{"formula": "BaSi2O5", "sg": "Pnma", "xc": "a fit to the RPA's screening (on r²SCAN's bands)", "screening wave vector [Å⁻¹]": 1.36}
{"formula": "rhombohedral BS", "measured": "band gap = 3.1 eV (rhombohedral layered r-BS, powder, 300 K, UV-visible absorption spectroscopy)", "xc": "HSE", "computed energy band gap [eV]": 3.0}
{"formula": "Na₂MnCl₄", "sg": "Pbam, No. 55", "measured": "volume = 22.66 Å³/atom (diffraction)", "xc": "r²SCAN+U+rVV10", "average volume per atom [Å³/atom]": 22}
{"formula": "cubic Laves phase ZrZn₂", "measured": "volume = 16.86 Å³/atom (diffraction)", "xc": "GGA-PBE", "average volume per atom [Å³/atom]": 17}
{"formula": "Li₃Zr₅N₇", "sg": "P3m1, No. 156", "xc": "r²SCAN", "calculated density [g/cm3]": 5.51, "energy above the convex hull of competing phases [meV atom⁻¹]": 51, "density of states at the Fermi level [per eV per atom]": 0.18}
{"formula": "V₃O₇", "sg": "P2₁/m, No. 11", "xc": "HSE", "computed energy band gap [eV]": 0.0}
{"formula": "MnF₂", "sg": "Fd3̄m, No. 227", "xc": "r²SCAN+U", "min(E_non-FM) − EFM [meV per magnetic atom]": -29.6}
{"formula": "BaFeBr₄", "sg": "P4̄2₁c, No. 114", "xc": "r²SCAN", "calculated density [g/cm3]": 4.18, "energy above the convex hull of competing phases [meV atom⁻¹]": 32, "cohesive energy of the solid [eV/atom]": 3.61}
{"formula": "LiSrN", "sg": "Pnma", "xc": "r²SCANh", "formation enthalpy [eV/atom]": -0.6}
{"formula": "rock-salt KCl", "sg": "Fm-3m", "xc": "a fit to the RPA's screening (on r²SCAN's bands)", "screening wave vector [Å⁻¹]": 1.29}
{"formula": "Bi₂InTe₃Cl₃", "sg": "R3̄, No. 148", "xc": "an optimally tuned hybrid (PBE-based, with a spin-orbit correction)", "computed band gap indirectness (E_dir − Eg) from the optimally tuned hybrid [eV]": 0.00}
{"formula": "Ca₂Ir₂Ge", "sg": "C2/c, No. 15", "case": "treated as non-magnetic", "xc": "r²SCAN", "incompressibility [GPa]": 100}